Computed values

| crystal | space group | system | functional | remark | result | lab value |
|---|---|---|---|---|---|---|
| orthorhombic MgSiN2(010) surface | Pna2_1 | 13.0 Å film | DFT (PBE) | - | ionization potential 5.46 eV | - |
| P | - | Zn substituting for P in a sheet, 1 in 32 | MACE-MPA-0 (machine-learned potential) | - | substitution energy 0.17 eV | - |
| tantalum carbide (TaC) | - | (001) film, about 11 Å thick, with Nb for the outermost Ta | DFT (PBE) | - | mean distance to the nearest neighbour 2.189 Å; height between the outermost atoms 9.054 Å; distance from a replaced site to the nearest atom of the rest of the film 2.113 Å | - |
| beta-TaNO | P2_1/c | - | DFT (PBEsol) | - | volume 10.6 Å³/atom | volume 10.66 Å³/atom (diffraction) |
| Si2N2O | Cmc2_1 | - | r2SCAN meta-GGA | - | lattice constant a 8.888 Å; lattice constant b 5.502 Å; lattice constant c 4.856 Å | a = 8.891, b = 5.478, c = 4.83 Å (diffraction, on the paper's own axes) |
| TaW2 intermetallic | Fmmm | Nb replacing W, under -1.2% of biaxial strain in the (001) plane ({110} on the underlying cubic axes), 12.5% Nb | DFT (PBE) | - | lattice constant a 3.177 Å; lattice constant b 4.519 Å; lattice constant c 13.88 Å; mean distance from the doped site to its 14 nearest neighbours 2.967 Å; change in volume per atom 0.697 % | - |
| cadmium tin oxide (CdSnO3) | Pnma | (001) slab, 8.3 Å film | PET-MAD-S 1.6 (machine-learned potential) | - | surface energy 1.37 J/m2 | - |
| MgAl intermetallic | R-3m | - | rev-vdW-DF2 | - | density of states within about 0.4 eV of the Fermi level 0.407 states/eV per atom; shear modulus (Hill average) 23.71 GPa; Young's modulus (Hill average) 60.91 GPa; elastic constant C11 70.57 GPa; elastic constant C12 28.66 GPa; elastic constant C13 34.15 GPa | - |
| InGaAlAs3 | P3m1 | - | DFT (PBEsol) | - | lowest optical phonon at the zone centre (negative if imaginary) 42.86 cm⁻¹ | - |
| LaGe2NbO8 | I-4m2 | - | DFT-LDA | - | calculated band gap 2.53 eV | - |
| Na4MgAu | I422 | Cd substituting for Mg, 1 in 4 | BLYP | - | density of states within about 0.4 eV of the Fermi level 0.368 states/eV per atom | - |
| zinc tin oxide (ZnSnO3) | C2/m | (001) slab, 11.8 Å film | HSE06@PBE | - | electron affinity 5.90 eV | - |
| PtCuAl3 intermetallic | P3m1 | (11-20) slab, 8.5 Å film | DFT (PBE) | - | mean distance to the nearest neighbour 2.498 Å; distance between the film's outermost nuclei 6.524 Å; shortest distance between two atoms 2.462 Å | - |
| CoNiSi4 | R-3m | neutral Co interstitial, 24-atom cell, from the pure elements | RPBE | doubtful: it includes the strain energy of another functional's geometry | formation energy 0.49 eV | - |
| 2H-ScCuO2 | - | neutral O vacancy defect, 32-atom cell, from the pure elements | DFT (PBE) | - | formation energy 5.26 eV | - |
| CdI2-type MgI2 | P-3m1 | sheet, 3 layers | DFT-LDA | - | calculated smallest direct gap 3.937 eV | - |
| TaCo2Cu intermetallic | P3m1 | - | r2SCAN meta-GGA | - | density of states within about 0.2 eV of the Fermi level 0.711 states/eV per atom; mean Fermi velocity 3.609 10⁵ m/s; spin polarisation near the Fermi level -36.42 %; largest spin moment on one atom 1.989 μB | - |
| lutetium nitride (LuN) | Fm-3m | (001) slab, 11.7 Å film | TPSS | - | electron affinity 3.04 eV | - |
| Si3Ge3N8 | Pm | neutral Si vacancy defect (site 2 of 3), 28-atom cell | PBEsol+D3(BJ) | - | net spin moment of the cell 3.998 μB; largest spin moment on one atom 0.339 μB | - |
| PbCO3 | - | (010) film, about 8 Å thick, with Se for the outermost O | DFT (PBEsol) | - | electron affinity 3.40 eV | - |
| zinc-blende CdTe | F-43m | - | DFT (PBE) | - | volume 36.3 Å³/atom | volume 34.01 Å³/atom (diffraction) |
| ZnSiN2 | R3m | - | vdW-DF-cx | doubtful: it includes the strain energy of another functional's geometry | formation energy -0.76 eV/atom | - |
| cesium potassium bromide (CsK3Br4) | Im-3m | Se replacing Br, 25% Se | DFT (PBEsol) | - | calculated widest gap near the Fermi level 2.540 eV; calculated gap between filled and empty levels 0.000 eV | - |
| NiAs-type CrSb | P63/mmc | (10-10) surface, 3.4 Å film | PET-OMat-S (machine-learned potential) | - | surface energy 0.86 J/m2 | - |